crystal & space group & case & theory & calculated maximum gap around the Fermi energy [eV] & calculated HOMO-LUMO energy gap ΔE$_{HL}$ [eV] & measured \\
\hline
monoclinic NaAuS$_2$O$_8$ & P2$_1$/c, No. 14 & neutral native sulfur interstitial (S$_{i}$), 48-atom cell & r2SCAN+rVV10 & 2.410 & 1.161 & - \\
tetragonal Ag$_3$InAl$_2$Se$_6$ & I$\bar{4}$, No. 82 & cadmium incorporated on the aluminum sublattice (CdAl) (site 3 of 3), 1 in 4 & hybrid DFT (HSE06) & 1.557 & 0.000 & - \\
monoclinic Bi$_3$SbSeTe$_5$ & Cm, No. 8 & - & rSCAN & 0.576 & 0.576 & - \\
fergusonite yttrium orthotantalate & C2/c, No. 15 & tellurium incorporated on the tantalum sublattice (TeTa), 1 in 4 & DFT (r2SCAN) & 1.904 & 0.623 & undoped YTaO4 (C2/c): band gap = 5.0 eV (transmittance) \\
monoclinic K$_4$HClBr$_2$ & P2/m, No. 10 & neutral bromine vacancy (VBr) (site 2 of 2), 32-atom cell & DFT (PBEsol) & 2.543 & 0.467 & - \\
orthorhombic Au$_2$BrI & Cmme, No. 67 & - & DSH & 2.907 & 2.907 & - \\
tetragonal Mg$_3$BN$_3$ (magnesium boronitride) & P4/mmm, No. 123 & indium incorporated on the boron sublattice (InB), 1 in 8 & DFT-LDA & 0.452 & 0.204 & - \\
macedonite (lead titanium oxide) & - & vanadium incorporated on the titanium sublattice, 12.5% V & GW (G₀W₀@r2SCAN) & 2.010 & 2.010 & - \\